crystal; symmetry; system; theory; remark; result; measured
tetragonal LiTiO₂; I4₁/amd, tetragonal; (1 0 0)-oriented surface, 8.1 Å film; DFT-PBEsol; -; density of electronic states g(E) within roughly 0.2 eV on either side of the Fermi level 0.262 states/eV per atom; -
2H-TaS₂; -; atomically thin sheet, 4 layers; DFT-r2SCAN; -; density of electronic states g(E) within roughly 0.2 eV on either side of the Fermi level 0.720 states/eV per atom; -
monoclinic GaAlSb₂; Cm, monoclinic; (0 1 0)-oriented surface, 11.0 Å film; DFT-PBEsol; -; density of electronic states g(E) within roughly 0.2 eV on either side of the Fermi level 0.288 states/eV per atom; -
rhombohedral InCu₃O₂; R3̄m, rhombohedral; (0001)-oriented surface, 9.7 Å film; DFT-PBEsol; -; density of electronic states g(E) within roughly 0.2 eV on either side of the Fermi level 0.052 states/eV per atom; -
monoclinic Ti₂SiGe; C2/m, monoclinic; (0 1 0)-oriented surface, 5.5 Å film; DFT-r2SCAN; -; density of electronic states g(E) within roughly 0.2 eV on either side of the Fermi level 0.859 states/eV per atom; -
CaCo2P2; I4/mmm; -; DFT-PBEsol; -; "density of electronic states g(E) within roughly 0.2 eV on either side of the Fermi level 0.572 states/eV per atom; near-EF spin polarization 27.47 %; maximum local spin moment 0.516 μB"; ordered moment = 0.32 μB (for Co, by neutron diffraction, on a powder)
L10 PdNi; P4/mmm, tetragonal; (1 1 0)-oriented surface, 11.3 Å film; r2SCAN+rVV10; -; "density of electronic states g(E) within roughly 0.2 eV on either side of the Fermi level 1.156 states/eV per atom; near-EF spin polarization -78.48 %; maximum local spin moment 1.026 μB"; -
rock-salt TbSe; -; -; DFT-PBEsol; doubtful: the average over energy may be far from the value at the Fermi level itself, and can even change the other way; density of electronic states g(E) within roughly 0.2 eV on either side of the Fermi level 3.886 states/eV per atom; -